SnZnSc(100) surface (Pnma, no. 62), 13.3 Å thick / HSEsol / calculated energy gap: 0.00 eV
InCs₂Cl₅ (P4/mmm, no. 123), Te atom occupying a Cl lattice site (6-fold site), 1-in-20 replacement / HLE17 / net μ_spin per cell: 1.011 μ_B / largest local magnetic moment (spin contribution): 0.502 μ_B
Mg₂SrH₆(112̄0) surface (P3̄1m, no. 162), 10.2 Å thick / HSE06 (remark: doubtful: the cells may differ in a second way, such as a distortion that only some of them made, so their differences needn't come from the stated change) / calculated energy gap: 3.97 eV
Cs3Ag3As2 (R-3m) / HSE06 / a-axis lattice constant: 6.543 angstrom / unit-cell edge length c: 22.19 angstrom / ρ_calc: 5.281 g/cm3 / mean distance to the closest neighbouring atom: 3.019 angstrom / average nearest-neighbor distance around Cs (CN = 14): 3.987 angstrom
Y3Ag3Ga8 (C2/m), Lu substituting for Y (17-fold site), 1 in 6 / PET-MAD-S 1.6 (machine-learned potential) / substitution energy E_sub: 0.37 eV
Al₄AgYGe₂ (R3̄m, no. 166) / LDA (remark: doubtful: it includes the strain energy of another functional's geometry) / E_form: -0.32 eV/atom
TaNbNi2Al4 (Cm), (010) surface, 9.4 Å film / r²SCAN / vacuum work function: 4.29 eV
NbGaSr₂O₆(100) surface (I4/m, no. 87), 8.3 Å thick / HSE06 / calculated lowest direct bandgap: 4.376 eV; vs measured: bulk NbGaSr2O6 (I4/m): band gap = 3.8 eV (powder, diffuse reflectance)